Simulation summary

tetragonal GeS4Sb2 (I-4m2); DFT (PBE); lowest optical-branch frequency at the BZ center (negative for an imaginary mode): -178.9 cm^-1
tetragonal Al5Ta3 (P4/mmm); DFT (PBEsol) (remark: doubtful); near-Fermi-level density of states (DOS, window half-width ≈ 0.2 eV): 0.426 states/eV per atom
trigonal N8VW7 (P3m1), under uniaxial strain of -0.75% in the [0001] direction; DFT (PBEsol); near-Fermi-level density of states (DOS, window half-width ≈ 0.4 eV): 0.416 states/eV per atom; E_strain: 1.012 meV per atom; axial stress under uniaxial loading (tensile positive): -4.749 GPa
orthorhombic IrNi3Si8 (Cmmm); DFT (PBEsol); E_form: -0.48 eV atom⁻¹
PtSe2, sheet; PET-OMAD-S (machine-learned potential) (remark: without LO-TO splitting); highest phonon wavenumber at q = 0 (without LO–TO splitting): 237 cm^-1
GeCrTe3 (R-3); PBE+D3(BJ); magnetization M: 0.60 Bohr magnetons per atom [measured: net moment = 0.6 μB/atom (roughly, at 2 K, by SQUID magnetometry, on a single crystal)]
orthorhombic Bi4BrCl3O4 (Amm2), ε_biax = +3% in the (001) plane, all other strains zero; vdW-DF2; conduction-band effective mass: 0.39 m_0
monoclinic Au3CuSn4 (C2/m), under biaxial strain of -2% in the (001) plane; r2SCAN meta-GGA; near-Fermi-level density of states (DOS, window half-width ≈ 0.2 eV): 0.323 states/eV per atom; E_strain: 6.568 meV per atom; avg. in-plane stress (+ = tension): -2.339 GPa